CIN (R3m): calculated and measured properties

Lattice constant a. Calculations give 7.07 Å with HSE06+D3. Experiment gives 6.87 Å (hexagonal).

Formation energy. Calculations give 0.416 eV/atom with PET-MAD-S 1.6+D3(BJ) (machine-learned potential), 0.586 eV/atom with r2SCAN+rVV10, 0.314 eV/atom with rVV10, 0.478 eV/atom with RPA@r2SCAN, 0.425 eV/atom with r2SCAN+D3(BJ), 0.614 eV/atom with HSE06+D3, 0.429 eV/atom with r2SCAN+D3(BJ)+SOC, 0.57 eV/atom with rev-vdW-DF2, 0.342 eV/atom with SevenNet-0+D3(BJ) (machine-learned potential), 0.582 eV/atom with r2SCAN+D4 and 0.439 eV/atom with DFT-LDA. Measurements give 38.3 kcal/mol, or 0.554 eV/atom (formation enthalpy, 298 K, alkaline hydrolysis calorimetry).

Lattice constant c. Calculations give 5.861 Å with HSE06+D3. Measurements give 6.02 Å (hexagonal).

Highest zone-center phonon (calculated without LO-TO splitting). Calculations give 2199 cm⁻¹ with DFT-LDA, 2220 cm⁻¹ with r2SCAN+D3(BJ), 2142 cm⁻¹ with rVV10, 2141 cm⁻¹ with PET-MAD-S 1.6+D3(BJ) (machine-learned potential), 2169 cm⁻¹ with vdW-DF2 and 2309 cm⁻¹ with HSE06+D3. In the lab it is 2172 cm⁻¹ (78 K, Raman).